monoclinic In3B2N5 (C2/m) was studied in GGA-PBEsol, where its volume equals 11.8 Å3/atom. rhombohedral RhPdO2 (R-3m) (under uniaxial strain of -1.6% in the [0001] direction) was studied in SOGGA, where its volume equals 11.7 Å3/atom. monoclinic C16H6S6 (C2/c) (1 GPa) was studied in HSE06+D3(BJ), where its volume equals 11.8 Å3/atom. When C16H6S6 (C2/c) at ambient pressure is measured, the volume is 12.73 Å³/atom (160 K, diffraction). tetragonal Ba6ScPbO2 (P4/mmm) (P4/mmm atomic arrangement with 33% mixed pairs) was studied in PET-OMat-S (machine-learned potential), where its volume equals 35.2 Å3/atom. tetragonal WPd6Ga (P4/mmm) (under biaxial strain of -2% in the (100) plane) was studied in r²SCAN, where its volume equals 14.5 Å3/atom. Within SevenNet-0 (machine-learned potential), MnCoNiAu6 (Cm) is found to have a volume of 16.4 Å3/atom. Within SevenNet-l3i5 (machine-learned potential), hexagonal Ti2WRuN4 (P-6m2) is found to have a volume of 10.5 Å3/atom. Within GGA-PBEsol, monoclinic Cs2Mg2Zn6As3P3 (C2) (C2 atomic arrangement with 67% mixed pairs) is found to have a volume of 22.5 Å3/atom. trigonal Hf2PtS6 (P-3m1) was studied in rev-vdW-DF2, where its volume equals 20.9 Å3/atom. Ag4SnSiS2Te4 (Cm) (+1.2% uniaxial strain along [010]) was studied in r²SCAN, where its volume equals 28.5 Å3/atom. rhombohedral CsRhSe2 (R-3m) was studied in r²SCAN, where its volume equals 25.6 Å3/atom. Within GGA-PBEsol, tetragonal La2Ir4GePb3 (P-4m2) is found to have a volume of 21.8 Å3/atom. Within GGA-PBEsol, SrCaY4O8 (Amm2) (-2.4% biaxial strain in the (001) plane) is found to have a volume of 13.8 Å3/atom. rhombohedral Sc3Sn2N4 (R-3m) was studied in r²SCAN, where its volume equals 16.7 Å3/atom. CrCo3 (I4/mmm) (-1% biaxial strain in the (001) plane) was studied in MEAM (force field), where its volume equals 11.0 Å3/atom. monoclinic CsTiSe2 (C2/c) (under biaxial strain of -2% in the (100) plane) was studied in PET-OMat-S (machine-learned potential), where its volume equals 36.7 Å3/atom. Within MACE-MPA-0 (machine-learned potential), monoclinic MnPtPdNi (P2/m) is found to have a volume of 14.3 Å3/atom. C2H2N2S2 (Pbca) (at 3 GPa) was studied in LDA, where its volume equals 11.2 Å3/atom. As measured, C2H2N2S2 (Pbca) at ambient pressure has a volume of 14.53 Å³/atom (296 K, diffraction). K2ScH5 (P4/mmm) was studied in GGA-PBEsol, where its volume equals 18.9 Å3/atom. Within MACE-MPA-0 (machine-learned potential), covellite copper monosulfide (P6_3/mmc) is found to have a volume of 17.1 Å3/atom. In experiments on it, the volume is 17.01 Å³/atom (diffraction). Within PET-OMat-S (machine-learned potential), orthorhombic Ru2CoAgAl6 (Amm2) is found to have a volume of 14.1 Å3/atom. Within HSE, Li3MoO3H3 (R3) is found to have a volume of 10.0 Å3/atom. orthorhombic CuGaO2 (copper gallium oxide) (Pna2_1) (under biaxial strain of -1.6% in the (010) plane) was studied in MACE-MPA-0 (machine-learned potential), where its volume equals 12.1 Å3/atom. In experiments on unstrained CuGaO2 (Pna21), the volume is 11.90 Å³/atom (293 K, diffraction). orthorhombic Ga4BPAs4 (Imm2) (under biaxial strain of +2% in the (100) plane) was studied in r²SCAN, where its volume equals 20.9 Å3/atom. lithium niobate-type magnesium titanate (under uniaxial strain of +1.5% in the [1-100] direction) was studied in SevenNet-0 (machine-learned potential), where its volume equals 10.6 Å3/atom. In experiments on unstrained MgTiO3 (R-3), the volume is 10.25 Å³/atom (diffraction). Within HSE, tetragonal Ba5Sb2OTe (P4/mmm) is found to have a volume of 38.5 Å3/atom. trigonal Co2AuCu2In (P3m1) (8 GPa) was studied in MACE-MPA-0 (machine-learned potential), where its volume equals 13.5 Å3/atom. tetragonal Pb4SnS3Se2 (I4/mmm) was studied in rSCAN, where its volume equals 27.2 Å3/atom. trigonal Ti3PdPt2Si3 (P3m1) was studied in r²SCAN, where its volume equals 17.2 Å3/atom. Within GGA-PBEsol, orthorhombic Ga5Sb2AsTe3 (Pmm2) is found to have a volume of 28.6 Å3/atom. orthorhombic Hf2RuPdP2 (Pmm2) was studied in GGA-PBEsol, where its volume equals 17.3 Å3/atom. trigonal MgCdS2 (P3m1) was studied in PET-OMAD-S (machine-learned potential), where its volume equals 23.6 Å3/atom.